Calculated properties

| Compound | Symmetry | System | Theory | Remark | Result | lab value |
|---|---|---|---|---|---|---|
| moissanite-6H (SiC) | - | substitutional Cu impurity at the Si site (Cu$_\text{Si}$) (site 1 of 3), 1 in every 24 substituted | DD-RSH-CAM | doubtful | calculated largest gap near E$_F$ 1.339 eV; net μ$_{spin}$ per cell 0.500 μB; largest local magnetic moment (spin contribution) 0.150 μB | undoped SiC (6H, P63mc): band gap 3.02 eV (298 K) |
| Cs$_2$BrClF$_2$ | I4mm | - | RS-DDH | - | calculated largest gap near E$_F$ 6.130 eV; calculated energy gap between occupied and unoccupied states 6.130 eV | - |
| Ga2PAs | P1 | under +2% of biaxial strain in the (010) plane ({110} on the underlying cubic axes) | evGW@r2SCAN | - | calculated largest gap near E$_F$ 1.748 eV; calculated energy gap between occupied and unoccupied states 1.748 eV | unstrained Ga2PAs (alloy, F-43m): band gap 2.0 eV (300 K) |
| Mg$_4$RbSb$_3$ | R-3m | neutral Rb self-interstitial (Rb$_\text{i}$), periodic cell with 32 atoms | DSH | - | calculated largest gap near E$_F$ 0.658 eV; largest local magnetic moment (spin contribution) 0.027 μB | - |
| TaAlPb$_2$O$_6$ | Fm-3m | - | CAM-B3LYP | - | calculated largest gap near E$_F$ 6.664 eV; calculated energy gap between occupied and unoccupied states 6.664 eV | - |
| BiGaO3 | R-3 | S substituting for O, 1 in 24 | vdW-DF-cx | - | calculated largest gap near E$_F$ 2.773 eV; calculated energy gap between occupied and unoccupied states 2.773 eV | - |
| HgCu$_2$GeS$_2$Se$_2$ | C2 | substitutional Te impurity at the Se site (Te$_\text{Se}$), 1 in every 8 substituted | r2SCANh | - | calculated largest gap near E$_F$ 0.687 eV; calculated energy gap between occupied and unoccupied states 0.687 eV | - |
| AlGa$_6$As$_7$ | C2 | neutral interstitial F atom (F$_\text{i}$), periodic cell with 56 atoms | HSE06 | - | calculated largest gap near E$_F$ 1.517 eV; calculated energy gap between occupied and unoccupied states 0.000 eV | - |
| MgB$_4$ | Pnma | substitutional Be impurity at the B site (Be$_\text{B}$) (5-fold site), 1 in every 32 substituted | r2SCAN | - | calculated largest gap near E$_F$ 0.263 eV; calculated energy gap between occupied and unoccupied states 0.000 eV | - |
| stannite-type ZnCu$_2$SiTe$_4$ | - | - | HSE06 | - | calculated largest gap near E$_F$ 1.043 eV; calculated energy gap between occupied and unoccupied states 1.043 eV | band gap 1.47 eV (stannite, 300 K, direct) |
| Ag$_2$H$_2$OFI | P2$_1$ | - | MGGAC | - | calculated largest gap near E$_F$ 1.865 eV; calculated energy gap between occupied and unoccupied states 1.865 eV | - |
| Ga$_4$In$_2$BP$_7$ | Cm | substitutional Pb impurity at the In site (Pb$_\text{In}$) (site 2 of 2), 1 in every 4 substituted | LDA | - | calculated largest gap near E$_F$ 0.387 eV; calculated energy gap between occupied and unoccupied states 0.000 eV | - |
| B$_4$PAs$_2$Sb | R3m | - | r2SCAN+D4 | - | calculated largest gap near E$_F$ 0.686 eV; calculated energy gap between occupied and unoccupied states 0.686 eV | - |
| NbKO$_3$ | P4mm | - | TASK | - | calculated largest gap near E$_F$ 2.464 eV; calculated energy gap between occupied and unoccupied states 2.464 eV | - |
| Hg$_6$SSe$_5$ | C2 | substitutional I impurity at the Se site (I$_\text{Se}$) (site 2 of 3), 1 in every 15 substituted | HSE06+D3(BJ) | - | calculated largest gap near E$_F$ 1.071 eV; calculated energy gap between occupied and unoccupied states 0.000 eV | - |
| Cd4OF6 | P42/nmc | H substituting for F (site 1 of 2), 1 in 24 | HSE06 | - | calculated largest gap near E$_F$ 3.500 eV; calculated energy gap between occupied and unoccupied states 3.500 eV | - |